Calculated properties

formula & space group & system & method & volume [Å³ per atom] & lab value \\
\hline
Ti4Au3 & I4/mmm & - & GAM & 17.5 & - \\
Pu2O2S & P-3m1 & +0.8% uniaxial strain along [0001] & optPBE-vdW & 17.5 & unstrained Pu2O2S (P-3m1): volume = 18.13 Å³/atom (diffraction) \\
Pt$_{2}$Si & P6$_{3}$/mmc & - & AM05 & 14.4 & Pt2Si (I4/mmm): volume = 15.49 Å³/atom (diffraction) \\
SiH$_{3}$Cl & Cmc2$_{1}$ & external pressure of 1 GPa & rev-vdW-DF2 & 14.2 & - \\
PdGeSe$_{4}$ & P2/m & - & rev-vdW-DF2 & 22.1 & - \\
BaNb$_{7}$O$_{9}$ & P4/mmm & - & r2SCAN & 12.9 & volume = 12.86 Å³/atom (diffraction) \\
Ti$_{2}$Mn$_{2}$Ir$_{2}$GaSi & C222 & 120° magnetic spiral & PBEsol & 12.9 & - \\
Pt$_{2}$Si$_{3}$ & P6$_{3}$/mmc & - & AM05 & 15.7 & - \\
In$_{4}$Te$_{2}$SeS & R3m & - & LDA & 30.2 & - \\
InPbI$_{3}$ & Cmcm & - & MACE-MPA-0 (machine-learned potential) & 43.3 & - \\
K$_{2}$TeBr$_{4}$I$_{2}$ & C2/m & biaxial ε$_{∥}$ = -2%, (010) plane & HSE06 & 38.5 & - \\
PuTl$_{3}$ & Pm$\bar{3}$m & - & CHGNet 0.3.0 (machine-learned potential) & 29.2 & - \\
Sr$_{3}$VN$_{3}$ & Cmcm & - & r2SCAN & 18.8 & - \\
Ba2CuO2ClBr & I4mm & - & MACE-MPA-0 (machine-learned potential) & 22.4 & - \\
Al6P2AsSb3 & P3m1 & - & PBEsol & 25.1 & - \\
cubic CaVO$_{3}$ & - & - & r²SCAN+rVV10 & 10.7 & - \\
CoAu3Sn4 & P-3m1 & - & LDA & 20.1 & - \\
C$_{22}$H$_{10}$Cl$_{4}$N$_{2}$ & P$\bar{1}$ & external pressure of 1.5 GPa & r²SCAN+D3(BJ) & 11.0 & C22H10Cl4N2 (P-1) at ambient pressure: volume = 12.57 Å³/atom (174 K, diffraction) \\
Cu$_{2}$GeSSe$_{2}$ & Cmc2$_{1}$ & - & r2SCAN & 20.4 & - \\
Mg2CrTaN4 & P2/m & +1.5% uniaxial strain along [100] & PBEsol & 9.9 & - \\
TiRh$_{4}$Zn$_{2}$Ge & P4/mmm & biaxial ε$_{∥}$ = -2%, (001) plane & PET-MAD-S 1.6 (machine-learned potential) & 13.6 & - \\
Sn4HgSeTe4 & I4mm & - & SevenNet-l3i5 (machine-learned potential) & 31.5 & - \\
Mg3Zn3S5Se & P1 & +2.4% uniaxial strain along [100] & PBEsol & 21.5 & - \\
Sc$_{4}$Sb$_{2}$PTe & P4/mmm & - & HSE06 & 23.6 & - \\